Simulation summary

B3AlP2Sb2 in P3m1 was studied in HISS, where its cell volume per atom equals 16.7 Å^3/atom.
Within r2SCAN, CsRbGa2O4 in I-4 is found to have a m_e* of 0.36 m₀.
NaAlSe2 in C2 (-1.2% uniaxial strain along [010]) was studied in HSE06, where its calculated electronic band gap equals 3.67 eV.
Experiment gives InGaZnO4 (R-3m) a band gap of 3.27 eV (powder, optical gap). IGZO (InGaZnO4) in R3m was studied in LDA, where its calculated lowest direct bandgap equals 1.340 eV.
MgCdZn2Se4 in Pmm2 was studied in PBEsol, where its speed of sound (shear waves, polycrystal) equals 2.028 km s⁻¹ and its Debye temperature (elastic) equals 233.0 K.
TiIrRhGa in F-43m was studied in r2SCAN, where its formation energy from the elements equals -0.86 eV per atom.
Within PBEsol, Mg3V2O8 in Cmce (+1% biaxial strain in the (100) plane) is found to have a strain energy of 1.624 meV per atom and an average in-plane normal stress (+ tensile, − compressive) of 2.344 GPa.
Within r2SCAN, W2RuPt in P4/mmm is found to have a lattice parameter a of 3.903 Å, a cell length c of 3.938 Å, a mass density of 18.38 g/cm³ and an average nearest-neighbor distance of 2.760 Å.
BaClBr in P4/nmm was studied in r2SCAN, where its lowest ω_opt(Γ) (< 0 if imaginary) equals 60.35 cm^-1, its lattice thermal conductivity (κ_xx + κ_yy + κ_zz)/3 at room temperature equals 1.942 W/(m·K), its κ_L (⊥ c, 300 K) equals 2.052 W/(m·K), its c-axis κ_lat at room temperature equals 1.721 W/(m·K) and its directionally averaged lattice thermal conductivity at room temperature without isotope scattering equals 1.949 W/(m·K).
Within PBEsol, Ba2OBrI in C2/m is found to have a lowest ω_opt(Γ) (< 0 if imaginary) of 31.17 cm^-1, an average ε_∞ of 3.356 and an isotropically averaged refractive index n(λ → ∞) of 1.832.
Rb2K2Au4SeS3 in Imm2 was studied in PBEsol, where its hole eff. mass (directional harmonic avg.) equals 0.818 m₀, its polycrystalline shear modulus in the Voigt-Reuss-Hill approximation equals 6.91 GPa, its VRH-averaged elastic modulus E equals 17.94 GPa, its highest Gamma-point phonon wavenumber of the calculated cell equals 334.4 cm^-1, its formation energy referenced to the Amm2 phases of RbKAu2S2 and RbKAu2Se2 equals 2.529 meV per atom and its ν_H equals 0.298.
Within r2SCAN+D3(BJ), TiSn3Se8 in P2/m (remark: without LO-TO splitting) is found to have a highest optical phonon frequency at Γ of 276 cm^-1.
TaGaP in P4/nmm was studied in PBEsol, where its cell volume per atom equals 15.5 Å^3/atom.
Within mBJ, Ca5TeSe4 in Immm (at 1.5 GPa) is found to have a calculated lowest direct bandgap of 2.567 eV.
Within PET-OMat-S (machine-learned potential), Mn2AlSi in P4/mmm (remark: without LO-TO splitting) is found to have a highest optical phonon frequency at Γ of 347 cm^-1.
K2Na2TiTe4 in C222 (+2% biaxial strain in the (100) plane, other dimensions held) was studied in HSE06, where its average nearest-neighbor distance equals 2.942 Å, its minimum distance from Na to its nearest neighbors equals 3.042 Å and its longest Na–neighbour distance in the first coordination sphere equals 3.086 Å.
Within r2SCAN, Cd3BeSeTe3 in Pmm2 is found to have a hole eff. mass (directional harmonic avg.) of 0.256 m₀.
Fe2IrZn in P4/mmm was studied in PBEsol, where its calculated electronic band gap equals 0.00 eV.
Within rev-vdW-DF2, germanium monotelluride (GeTe) in P3m1 is found to have a DOS near E_F (about ±0.2 eV) of 0.145 states/eV per atom.
When unstrained Zn3WN4 (Pmn21) is measured, the band gap is 4.0 eV (powder, diffuse reflectance). Within HSE06, Zn3WN4 in I-42m (-3% biaxial strain in the (100) plane) is found to have a calculated electronic band gap of 3.15 eV.
Within rVV10, α-germanium monosulfide (+3% shear strain between [010] and [100]) (remark: without LO-TO splitting) is found to have a highest optical phonon frequency at Γ of 308 cm^-1.
zinc-blende BP in F-43m (-1.6% uniaxial strain along [001]) was studied in r2SCAN, where its lowest ω_opt(Γ) (< 0 if imaginary) equals 825.9 cm^-1.
Within PET-MAD-S 1.6+D3(BJ) (machine-learned potential), Sr2TeH2 in I4/mmm is found to have a cell volume per atom of 22.0 Å^3/atom.
AgErTe2 in R-3m was studied in MACE-MPA-0 (machine-learned potential), where its polycrystalline shear modulus in the Voigt-Reuss-Hill approximation equals 9.33 GPa, its VRH-averaged elastic modulus E equals 26.13 GPa, its C11 equals 75.58 GPa, its C12 equals 32.52 GPa, its C13 equals 30.76 GPa and its C33 equals 56.65 GPa.
Cd2Zn3Te5 in I-4m2 (+1.2% shear strain between [100] and [001]) was studied in PBEsol, where its lowest ω_opt(Γ) (< 0 if imaginary) equals 31.99 cm^-1.
Within PBEsol, Ga3P2Sb in Cm is found to have a cell volume per atom of 22.7 Å^3/atom.
Experimentally, LaN (Fm-3m) has a formation enthalpy of -299.4 kJ/mol, or -1.552 eV/atom (298 K). Within optB88-vdW, wurtzite lanthanum nitride in P63mc is found to have a formation energy from the elements of -1.52 eV per atom.
Within r2SCAN, La2PtAg in P4/mmm is found to have a mass density of 9.265 g/cm³, an average nearest-neighbor distance of 3.195 Å, a lattice parameter a of 3.730 Å, a cell length c of 7.483 Å and a ⟨d⟩ from the La site to its 14 NNs of 3.449 Å.
Within N12, HgPbS2 in P-4m2 is found to have a m_e* of 0.30 m₀.
AgHg2ScSe3S in Cm was studied in LDA, where its formation energy from the elements equals -0.63 eV per atom.
Within PBEsol, TiNiCuSi2 in I-4m2 (remark: without LO-TO splitting) is found to have a highest optical phonon frequency at Γ of 568 cm^-1.
LuPb in Cmcm was studied in r2SCAN, where its mass density equals 11.58 g/cm³, its average nearest-neighbor distance equals 3.068 Å, its lattice parameter a equals 4.368 Å, its unit-cell parameter b equals 11.46 Å, its cell length c equals 4.381 Å and its ⟨d⟩ from the Lu site to its 9 NNs equals 3.291 Å.